{"formula": "Hf₃₆Al₁₈BN₁₈", "sg": "P-6m2, No. 187", "case": "spin polarization neglected", "xc": "r2SCAN", "theoretical bandgap energy [eV]": 0.00}
{"formula": "Ag16Ge7SiO24", "sg": "P1", "case": "(1-11) surface", "xc": "r2SCAN", "surface energy γ [J/m2]": 0.71}
{"formula": "UB12", "sg": "Fm-3m", "xc": "r2SCAN", "net spin moment [μB per atom]": 0.00}
{"formula": "AlVW2O8", "sg": "P2/c", "xc": "r2SCAN+U", "formation energy from the elements [eV atom⁻¹]": -2.44}
{"formula": "Ca₂Ta₈O₁₁", "sg": "I4/mmm, No. 139", "xc": "r2SCAN", "formation energy from the elements [eV atom⁻¹]": -2.46}
{"formula": "Sb2Te2S", "sg": "R-3m", "xc": "vdW-DF3-opt2", "theoretical bandgap energy [eV]": 0.00}
{"formula": "Ca₃MoO₆", "sg": "R-3, No. 148", "xc": "HSE06", "theoretical direct band gap [eV]": 4.03}
{"formula": "gittinsite (CaZrSi₂O₇)", "xc": "HSE06", "theoretical bandgap energy [eV]": 6.60}
{"formula": "Al₄SiC₄", "sg": "P6₃cm, No. 185", "xc": "HSE06", "theoretical direct band gap [eV]": 2.76, "experimental value": "Al4SiC4 (hexagonal wurtzite-type Al4SiC4, P63mc): smallest direct gap = 3.2 eV (phase modulated spectroscopic ellipsometry)"}
{"formula": "copper germanium telluride", "sg": "Imm2, No. 44", "xc": "r2SCAN", "crystallographic density Dx [g/cm3]": 5.96, "formation energy with respect to competing phases [meV per atom]": 12, "N(EF) [per eV per atom]": 0.16, "experimental value": "Cu2GeTe3 (tetragonal): density = 6.13 g/cm³ (X-ray density, X-ray diffraction)"}
{"formula": "Ag₁₂Zn₁₁AuIn₁₂Se₃₆", "sg": "Cm, No. 8", "xc": "r2SCAN+rVV10", "bulk elastic modulus [GPa]": 57}
{"formula": "Sr₂Al₂SiO₇", "sg": "P2₁, No. 4", "xc": "an estimate of Ce³⁺'s light (r2SCAN+U ΔSCF and a learned potential's force constants)", "estimated Stokes shift for trivalent cerium [eV]": 0.21, "est. emission FWHM per band (Ce³⁺ doublet, 300 K) [meV]": 189}
{"formula": "Ti₅VIr₆", "sg": "Immm, No. 71", "case": "neutral Ti vacancy defect (Va_{Ti})", "xc": "r2SCAN", "net moment change per monovacancy (ΔM_vac) [μ_B]": 0.08}
{"formula": "CaGe₄O₉", "sg": "C2, No. 5", "xc": "HSE06", "theoretical direct band gap [eV]": 5.18, "theoretical energy gap including spin-orbit interaction [eV]": 5.18, "crystallographic density Dx [g/cm3]": 4.63, "formation energy with respect to competing phases [meV per atom]": 23, "experimental value": "CaGe4O9 (hexagonal): density = 4.61 g/cm³"}
{"formula": "GeVO₄", "sg": "Cmmm, No. 65", "xc": "r2SCAN+U", "formation energy from the elements [eV atom⁻¹]": -2.19}
{"formula": "Bi₆IrO₁₂", "sg": "R-3, No. 148", "xc": "r2SCAN", "crystallographic density Dx [g/cm3]": 9.44, "formation energy with respect to competing phases [meV per atom]": 17, "cohesive energy [eV atom⁻¹]": 4.07}
{"formula": "Ca₅Ga₆O₁₄", "sg": "Cmc2₁, No. 36", "xc": "HSE06", "theoretical direct band gap [eV]": 4.91, "theoretical energy gap including spin-orbit interaction [eV]": 4.91}
{"formula": "CaPd₅P₂", "sg": "Immm, No. 71", "case": "(121) slab", "xc": "r2SCAN", "surface energy γ [J/m2]": 1.08}
{"formula": "K₃SbTe₃", "sg": "P2₁3, No. 198", "xc": "derived from HSE06, and from the study of doping limits (r2SCAN+rVV10, against HSE06's band edges)", "width of the Fermi-level window between the doping limits [eV]": 1.98}
{"formula": "Ag18PdN6Se5O18", "sg": "P1", "xc": "r2SCAN", "bulk elastic modulus [GPa]": 58}
{"formula": "Ta3NbC4", "sg": "Cmmm", "case": "(201) surface", "xc": "RPBE", "H adsorption energy (RPBE) [eV]": 0.146}
{"formula": "Cu₂HgAlS₄", "sg": "I-42m, No. 121", "xc": "r2SCAN+rVV10", "bulk elastic modulus [GPa]": 82}
{"formula": "Lu₂Pt₂O₇", "sg": "Fd-3m, No. 227", "xc": "HSE06", "volume [Å³/atom]": 11.6}
{"formula": "Pd8Al", "sg": "I4/mmm", "xc": "r2SCAN", "bulk elastic modulus [GPa]": 185}